Co5Pd in No. 12; r2SCAN; volume 12 Å³ per atom
SrMgPd2Ga2 in No. 164; r2SCAN; volume 20 Å³ per atom
Zr3V2Ge3 in No. 193; r2SCAN; volume 17 Å³ per atom
AgMnIrO6 in No. 163; r2SCAN; volume 11 Å³ per atom
BiFe2I8 in No. 8; r2SCAN+U+rVV10; volume 41 Å³ per atom
Zr3Cu2Zn in No. 65; r2SCAN; volume 18 Å³ per atom
Cu8ZnGe2 in No. 71; r2SCAN; volume 13 Å³ per atom
CaMnSi in No. 129; r2SCAN; volume 21 Å³ per atom; vs experimental value: volume = 20.82 Å³/atom (diffraction)
ordered Mo3Ge0.5Si0.5 in No. 200; r2SCAN; volume 15 Å³ per atom
CaScMg2Pd4 in No. 166; r2SCAN; volume 18 Å³ per atom
Co3GeSi2 in No. 191; r2SCAN; volume 13 Å³ per atom
Na6TlBr8 in Fm-3m; r2SCAN+rVV10; volume 27 Å³ per atom
La2Pd9Al16 in Immm; r2SCAN; volume 17 Å³ per atom
SrY4Si3O13 in P63; r2SCAN; volume 12 Å³ per atom
VNi2Pt5 in No. 55; r2SCAN; volume 14 Å³ per atom
ordered Mg0.5Zn0.5Cu2 in No. 216; r2SCAN; volume 13 Å³ per atom
CsCu2TaS4 in No. 40; r2SCAN+rVV10; volume 25 Å³ per atom
Cu2AuZn2 in P4/mbm; r2SCAN; volume 14 Å³ per atom
SrPtAl in No. 62; r2SCAN; volume 23 Å³ per atom
CuTcF7 in C2/c; r2SCAN; volume 15 Å³ per atom
Ca4Mn3TiO10 in P1; r2SCAN+U; volume 13 Å³ per atom
CuPtSe4 in No. 12; r2SCAN+rVV10; volume 19 Å³ per atom
LaAg2Si2 in No. 129; r2SCAN; volume 20 Å³ per atom; vs experimental value: LaAg2Si2 (I4/mmm): volume = 19.63 Å³/atom (diffraction)
ScAg2Al in Fm-3m; r2SCAN; volume 18 Å³ per atom; vs experimental value: volume = 17.68 Å³/atom (diffraction)
C22H28MgN2O10 in No. 2; r2SCAN+rVV10; volume 9 Å³ per atom
Pd2PtAgB in No. 123; r2SCAN; volume 14 Å³ per atom
LiMn3S6 in No. 12; r2SCAN; volume 19 Å³ per atom
K2PuO4 in I4/mmm; r2SCAN+U; volume 17 Å³ per atom
CsRb6Au2O in P1; r2SCAN; volume 50 Å³ per atom
Tl2GaPaF8 in No. 119; r2SCAN; volume 19 Å³ per atom
LaYNi in No. 11; r2SCAN; volume 27 Å³ per atom
Mg2ZrZn9 in No. 166; r2SCAN; volume 16 Å³ per atom